First-principles data

- PbSnSSe, sheet: PBEsol enthalpy of formation -0.4 eV atom⁻¹
- Ca3SnTe4 (Pm-3m): LDA K0 46 GPa
- antiferrodistortive TiSrO3, (100) facet, slab thickness = 8.3 Å: PBE surface energy 0.9 J/m^2
- tetragonal LaOI (P4/nmm, tetragonal), sheet, 1-layer-thick film: vdW-DF-cx energy of cleavage 0.3 J/m^2
- monoclinic As2Te3 (C2/m, monoclinic), neutral Te vacancy (site 1 of 3), 30 atoms per supercell: optB88-vdW computed maximum gap around the Fermi energy 0.278 eV [measured: undoped As2Te3 (C2/m): band gap = 1.0 eV (298 K)]
- trigonal ordered Cd0.5Zn0.5O (P3m1, trigonal): LDA atomic volume 14 Å³ per atom
- Si2CGe (Pmn21), (100) surface, 5.0 Å film: LDA surface energy 1.5 J/m^2
- PdNiGe2 (Pmn21), (100) surface, 5.3 Å film: PBEsol surface energy 1.4 J/m^2
- tetragonal Co2LaGeSi (I4mm, tetragonal), (100) facet, slab thickness = 6.0 Å: PBE average DOS within approximately ±0.2 eV of the Fermi level 0.810 states/eV per atom
- orthorhombic ordered Si0.5Ge0.5 (Pmma, orthorhombic): r²SCAN K0 84 GPa
- Hf3ZrC3N (R3m): PBEsol unit-cell parameter a 3.253 angstrom, unit-cell edge length c 31.80 angstrom
- trigonal Sn2CuAu (P-3m1, trigonal): PBEsol average DOS within approximately ±0.2 eV of the Fermi level 0.321 states/eV per atom, mean magnitude of the group velocity on the Fermi surface 11.35 10⁵ m/s, Hill shear modulus 32.03 GPa, Young's modulus (Voigt–Reuss–Hill average) 86.18 GPa, elastic stiffness constant C11 123.0 GPa, elastic stiffness constant C12 82.91 GPa
- trigonal NaYOS (P3m1, trigonal), (11-20) facet, slab thickness = 8.5 Å: PBE electron affinity χ 2.0 eV
- trigonal In3Ni2 (P-3m1, trigonal): r2SCAN+SOC average DOS within approximately ±0.2 eV of the Fermi level 0.325 states/eV per atom
- trigonal InAl5N6 (P31m, trigonal), (10-10) facet, slab thickness = 14.4 Å: PBE computed minimum vertical band gap 2.440 eV
- trigonal TiTl2F6 (P-3m1, trigonal): SevenNet-0 (machine-learned potential) K0 25 GPa
- B33 NiZr: MACE-MPA-0 (machine-learned potential) atomic volume 17 Å³ per atom [measured: volume = 16.65 Å³/atom (diffraction)]
- monoclinic Zn2Mg5O7 (C2/m, monoclinic), Al substituting for Zn, 1 out of 6: PBEsol energy of substitution -1.3 eV
- tetragonal MnLiPO4 (I-4, tetragonal): AM05+U maximum atom-resolved spin moment 4.623 Bohr magnetons [measured: MnLiPO4 (olivine, Pnma): ordered moment = 5.2 μB (for Mn, neutron diffraction)]
- trigonal ordered GaP0.5As0.5 (P3m1, trigonal): PET-OMAD-S (machine-learned potential) atomic volume 21 Å³ per atom
- beta-Si3N4, B substituting for Si, 1 out of 12: MACE-MPA-0 (machine-learned potential) energy of substitution 2.3 eV
- Pd2SnGe (Pmn21): LDA average DOS within approximately ±0.4 eV of the Fermi level 0.271 states/eV per atom
- orthorhombic Ta2O5 (Cmmm, orthorhombic): LDA enthalpy of formation -3.2 eV atom⁻¹ [measured: Ta2O5 (phase not stated): formation enthalpy = -2091.6 kJ/mol (298 K)]
- graphite (C) (P63/mmc, hexagonal), sheet, 3L: LDA energy of cleavage 0.2 J/m^2
- orthorhombic Zn4MgSeTe4 (Imm2, orthorhombic), (100) facet, slab thickness = 8.7 Å: PBEsol computed minimum vertical band gap 1.861 eV
- MgZnO2 (Pmn21): CHGNet 0.3.0+D3(BJ) (machine-learned potential) atomic volume 12 Å³ per atom
- orthorhombic Ge2N2O (Cmc21, orthorhombic), (010) facet, slab thickness = 11.7 Å: PBE ionisation energy 6.6 eV
- Si4GeC3 (P-43m): PBE (remark: doubtful: it includes the strain energy of another functional's geometry) ΔH_mix relative to SiGe (F-43m) and SiC (F-43m) 405.9 meV/atom
- GeTe, (10-10) film, about 7 Å thick: PBEsol ionisation energy 4.3 eV
- monoclinic AlIn2As3 (Cc, monoclinic), (010) facet, slab thickness = 6.4 Å: PBE electron affinity χ 4.6 eV
- orthorhombic NiPdGeSi (Pmm2, orthorhombic), (110) facet, slab thickness = 9.3 Å: PBEsol workfunction 4.7 eV
- rutile TiO2 (P42/mnm, tetragonal), (001) facet, slab thickness = 7.4 Å: HSE06 electron affinity χ 3.6 eV [measured: TiO2 (rutile, P42/mnm): electron affinity = 3.9 eV (approximate)]